## Cs2P3 (Fmmm), (111) surface
r2SCAN results
surface energy: 0.1 J/m²

## chalcopyrite AgInS2
HSE06 results
calculated least direct gap: 1.47 eV
calculated band gap with spin-orbit coupling: 1.46 eV
experimental value: band gap = 1.9 eV (chalcopyrite, direct, at unspecified low temperature, electroreflectance)

## Sr3CrN3 (P63/m), (11-22) surface, no spin
r2SCAN results
surface energy: 0.9 J/m²

## Ba3MoN4 (#61)
r2SCAN results
bulk modulus: 50 GPa

## CaMgAsF (#129)
diffusion Monte Carlo on cohesion (with LDA's fixed nodes, against r2SCAN) results
correction by diffusion Monte Carlo to the cohesive energy: -0.09 eV per atom

## popovite (Cu5O2(AsO4)2)
PET-OMat corrected by r2SCAN results
difference between the largest and the smallest expansion along the cell's axes, from 300 K to 1200 K, in dynamics under a potential corrected by DFT: 10.7 10⁻⁶/K
size of the mean linear thermal expansion from 300 to 1200 K: 13.3 10⁻⁶/K

## Na2O (Fm-3m)
diffusion Monte Carlo on cohesion (with LDA's fixed nodes) results
cohesive energy by diffusion Monte Carlo: 3.02 eV per atom
experimental value: cohesive energy = 879.04 kJ/mol (atomization enthalpy from thermochemical formation enthalpies)

## Zn2Sn2AsP3 (C2), (20-1) surface
r2SCAN results
remark: may be polar
surface energy: 0.9 J/m²

## Sr2Ru3O8 (#12), (31-1) slab
r2SCAN results
surface energy: 0.9 J/m²

## rock-salt BaSe, (100) slab
r2SCAN+rVV10 results
surface energy: 0.4 J/m²

## GdBiO3 (Pnma)
HSE06 results
calculated least direct gap: 3.87 eV
experimental value: GdBiO3 (fluorite-type cubic, Fm-3m): band gap = 2.25 eV (powder, UV-Vis diffuse reflectance)

## MoCrAl2B2 (#38)
PBEsol results
volume: 11 Å³ per atom

## α-GeS
r2SCAN+rVV10 results
volume: 21 Å³ per atom
experimental value: volume = 20.54 Å³/atom (diffraction)

## Sc3NiSi3 (C2/m)
r2SCAN results
energy of formation: -0.9 eV per atom

## LaRuSi2 (P21/m)
the RPA on the bulk modulus (on r2SCAN's orbitals) results
bulk modulus by the RPA: 128.5 GPa

## Li8TiO6 (R-3)
r2SCAN results
calculated band gap: 3.8 eV

## KNaS2O7 (#2)
r2SCAN+rVV10 results
density: 2.69 g/cm³
energy above competing phases: -5 meV/atom
cohesive energy: 4.39 eV/atom

## V2GeC MAX phase, (10-12) slab
r2SCAN results
work function: 3.8 eV

## Ba3Ga2Al3 (#194), (0001) slab
r2SCAN results
surface energy: 0.4 J/m²

## LaRh2B2C (#139)
r2SCAN results
net moment: 0.0 μB per atom

## δ′-Ti2N
r2SCAN results
bulk modulus: 193 GPa

## Be2PN3 (Cmc21)
the RPA on formation and cohesion (on r2SCAN's orbitals) results
cohesive energy by the RPA: 5.12 eV per atom
formation energy by the RPA: -1.11 eV per atom

## ordered AgTe0.5S1.5 (#9)
the RPA on a reaction (on r2SCAN's orbitals) results
energy to give off solid S by the RPA: 0.07 eV per S atom

## Rb2KMg3H9 (#166)
the RPA on a reaction (on r2SCAN's orbitals, with some energies from r2SCAN) results
remark: from its rivals
mean energy to give off all its H2 by the RPA: 1.18 eV per molecule